formula	symmetry	case	functional	calculated VBM–CBM gap [eV]	measured
tetragonal ordered Zn₀.₅Cd₀.₅Se	No. 115	-	DFT-HSE06	1.77	Zn0.5Cd0.5Se (alloy, F-43m): band gap = 2.1 eV (experimental value quoted from Adachi's 2009 compilation)
tetragonal AuGaTe₂	No. 122	constrained to the AgGaTe₂ lattice	BLYP+D4	0.00	-
orthorhombic ordered In₀.₂₅Ga₀.₇₅As	No. 25	+1% (010) biaxial strain, out-of-plane dimension fixed	HISS	1.28	In0.25Ga0.75As (alloy, F-43m): band gap = 1.18 eV (film, strained on GaAs, optical measurement)
rhombohedral BaMgCu₂	No. 166	-	r2SCAN+SOC	0.00	-
rhombohedral Pb₃GeSi₁₀	No. 160	constrained to the Sn₃GeSi₁₀ lattice	DFT-HSE06	0.00	-
monoclinic Lu₂InSn₃O₆	No. 12	-1% equibiaxial strain in (010)	HSEsol+SOC	0.00	-
weberite Sr₂Sb₂O₇	-	-2.4% (001) biaxial strain, out-of-plane dimension fixed	RS-DDH	4.75	unstrained Sr2Sb2O7 (Imma): band gap = 3.86 eV
tetragonal BaMnSn	No. 129	-	r2SCAN+rVV10	0.00	-